DFT results

With GGA-PBE, we obtain for VWC2 in Pmm2 ((100) in-plane biaxial strain of -1.5%) a density of states within about 0.2 eV of the Fermi level of 0.720 states/eV per atom, a mean Fermi velocity of 3.072 10⁵ m/s, an energy relative to the unstrained cell of 9.924 meV/atom and a mean in-plane stress, positive in tension of -10.81 GPa.

With DFT-LDA, we obtain for NiRu in P4/mmm (applied [001]–[100] shear of +4.5%) a lowest optical phonon at the zone centre (negative if imaginary) of 168.0 cm⁻¹.

Calculations on GaInPAs in P-4m2 ((110) in-plane biaxial strain of -3.6%) with rev-vdW-DF2 (remark: doubtful: the gap is so narrow that the bands may be crossed or inverted) yield a theoretical smallest direct gap of 0.136 eV.

Calculations on Te2Ta2S9 in Fdd2 with MACE-MPA-0+D3(BJ) (machine-learned potential) yield a lowest optical phonon at the zone centre (negative if imaginary) of 20.03 cm⁻¹.

With GGA-PBE, we obtain for lanthanum lutetium oxide (LaLuO3) in P3m1 a hole mass (harmonic mean over directions) of 1.126 m_e.

With GGA-PBE, we obtain for an ultrathin sheet of MoWO6 (uniaxial Δa/a0 = +0.5%, with a the shortest lattice vector) a hole mass (harmonic mean over directions) of 1.233 m_e, an energy relative to the unstrained cell of 0.093 meV/atom and a uniaxial stress, positive in tension of 0.799 N/m.

With PET-OMat-S (machine-learned potential), we obtain for AgPdAu2 in F-43m (remark: doubtful: the cell is unstable against strain in DFT) an elastic constant C11 of 114.8 GPa, an elastic constant C12 of 132.9 GPa and an elastic constant C44 of 68.75 GPa.

With EAM (force field), we obtain for Fe5Co3 in Im-3m (-0.8% biaxial strain in the (001) plane) a volume of 11.4 Å³/atom.

With GW (G0W0@PBE), we obtain for AgYSTe in Pmm2 a theoretical band gap of 0.89 eV.

With HSE06 hybrid DFT, we obtain for Al2SeS in P-6m2 a theoretical band gap of 1.93 eV.

With GGA-PBEsol, we obtain for ZnPbTe2 in I4/mcm (P = 1 GPa) a volume of 26.5 Å³/atom.

With PET-OMAD-S+D3(BJ) (machine-learned potential), we obtain for BiSb3Se4Te2 in R3m (remark: without LO-TO splitting) a highest zone-center phonon frequency of 200 cm-1.

With PET-OMat-S (machine-learned potential), we obtain for HgMg5S6 in P3m1 a bulk modulus of 54 GPa.

Calculations on Ni in Fm-3m (spins alternating (001) planes) with GGA-PBE yield a volume of 10.8 Å³/atom. Experiment gives Ni (Fm-3m) a volume of 10.94 Å³/atom (293 K, diffraction).

Calculations on Zn2Sn2P3As in C2 (+1% biaxial strain in the (010) plane) with GGA-PBEsol yield a longest distance from P to its first shell of neighbours of 2.535 Å and a strain normal to the (010) plane of -1.038 %.

With HSE06@PBE, we obtain for ZnMg2O3 in P-3m1 (+2% strain applied along the [0001] axis) a theoretical smallest direct gap of 4.631 eV.